[DFT-PBEsol] InGaB₂As₄ (Amm2), constrained to the InGaB₂P₄ lattice: mean distance to the nearest neighbour = 2.132 Å, mean distance from the As site to its first shell of neighbours = 2.115 Å
[PBEsol+DMFT] Ti₂TaNbC₄ (P4mm): largest lasting moment of a d shell in the paramagnet = 0.052 μB, largest instantaneous moment of a d shell = 1.647 μB, mass enhancement of the quasiparticles = 1.054
[GW (G0W0 from r2SCAN)] ZnHfO₃ (R3c): calculated band gap = 5.52 eV
[DFT (r2SCAN)] Mg₂Sc₂Rh₃ (R-3m): resistivity from phonons at 300 K (in the basal plane) = 14.03 μΩ cm, resistivity from phonons at 300 K (along c) = 10.03 μΩ cm, electron-phonon coupling constant λ = 0.179, electrons' mean free path at 300 K = 14.35 nm
[hybrid DFT (HSE06)] CsKLi₄AsP (Pmm2), constrained to the CsRbLi₄AsP lattice: mean distance to the nearest neighbour = 2.769 Å, mean distance from the K site to its 20 nearest neighbours = 3.935 Å
[DFT-PBEsol] Ba₂IrZnO₆ (Fm-3m), (001) plane strained biaxially by +2% (remark: not the ground state): lowest optical phonon at the zone centre (negative if imaginary) = 73.31 cm⁻¹
[DFT-PBEsol] Zn₄SSe₂Te (I-42m), uniaxially strained by -1% along [001] (remark: doubtful): static permittivity = 10.5
[hybrid DFT (HSE06)] Co₂Si (P6₃/mmc): volume = 10.2 Å³ per atom [measured: Co2Si (Pnma): volume = 10.89 Å³/atom (diffraction)]
[DFT-PBEsol] TiNiCuAl (P-6m2), constrained to the ZrNiCuAl lattice: density of states within about 0.2 eV of the Fermi level = 0.703 states/eV per atom
[DFT (r2SCAN)] Be₃Zn₂S₅ (R3m): calculated band gap = 3.04 eV
[GLLB-SC] MgZn3O4 (Cmmm), -1.6% uniaxial strain along [100]: calculated band gap = 2.99 eV [measured: Mg0.25Zn0.75O (alloy, wurtzite, P63mc): band gap = 3.8 eV (film, 300 K, optical absorption)]
[DFT (r2SCAN)] LaBiSc₂O₆ (Imm2): volume = 13.3 Å³ per atom
[DFT-PBEsol] La4P3Se (I4/mmm), on the lattice of Y4P3Se: resistivity from phonons at 300 K (in the basal plane) = 21.41 μΩ cm, resistivity from phonons at 300 K (along c) = 23.27 μΩ cm, electron-phonon coupling constant λ = 0.237, electrons' mean free path at 300 K = 11.96 nm
[HSE06+D3(BJ)] Pt3TeS5 (Cm), -3% uniaxial strain along [010] (remark: doubtful: the gap is so narrow that the bands may be crossed or inverted): calculated smallest direct gap = 0.291 eV
[HSE03] InGaCdO₄ (Imma), constrained to the InGaZnO₄ lattice: calculated band gap = 2.94 eV
[WC] B1 AlAs: density of states within about 0.2 eV of the Fermi level = 0.403 states/eV per atom, mean Fermi velocity = 7.546 10⁵ m/s, energy relative to the zinc blende structure = 212.4 meV/atom
[DFT (LDA)] HfV₃S₃Se₅ (P3m1): calculated band gap = 0.00 eV
[DFT-PBEsol] SrAg₂GaSi (I4mm): energy of formation = -0.35 eV per atom
[DFT-PBEsol] Na (P63/mmc): calculated band gap = 0.00 eV [measured: Na (bcc, Im-3m): band gap = 0 eV (a metal, no gap)]
[hybrid DFT (HSE06)] ordered Sc₀.₅Al₀.₅N (Cmmm): volume = 12.8 Å³ per atom
[DFT-PBEsol] RhIr₂Al₃ (P4/mmm): volume = 13.3 Å³ per atom
[DFT-PBEsol] KSrRhH6 (F-43m): calculated smallest direct gap = 2.947 eV
[DFT-PBEsol] CaGaAlS₄ (P4/nbm): volume = 21.3 Å³ per atom
[DFT (r2SCAN)] half-Heusler TiPtGe, uniaxially strained by +1.5% along [110]: volume = 17.6 Å³ per atom
[rigid-ion Morse (force field)] Ca₄Sc₆O₁₃ (I-43m): bulk modulus = 71 GPa
[DFT (r2SCAN)] V₄CrMo₅ (Amm2): volume = 14.2 Å³ per atom
[WC] InBNP (R3m), under 5 GPa (remark: doubtful: the gap is so narrow that the bands may be crossed or inverted): calculated band gap = 0.06 eV
[Stillinger-Weber (force field)] Cd₅ZnSSe₅ (R3), +1% (0001) biaxial strain, out-of-plane dimension fixed: lowest optical phonon at the zone centre (negative if imaginary) = 77.71 cm⁻¹
[DFT (r2SCAN)] MnIn (P6/mmm), +2% uniaxial strain along [11-20]: volume = 21.6 Å³ per atom
[MS-PBEl] vacancy-ordered double perovskite Cs₂ZrBr₆ (Fm-3m): volume = 42.4 Å³ per atom
[HSE06+BSE] CdSO4 (Cmcm): refractive index at 589 nm with excitons = 1.823
[DFT-PBEsol] SrBe₂PAs (I4mm): hole mass (harmonic mean over directions) = 0.171 m_e, shear modulus (Hill average) = 36.77 GPa, Young's modulus (Hill average) = 93.99 GPa, elastic constant C11 = 172.8 GPa, elastic constant C12 = 11.79 GPa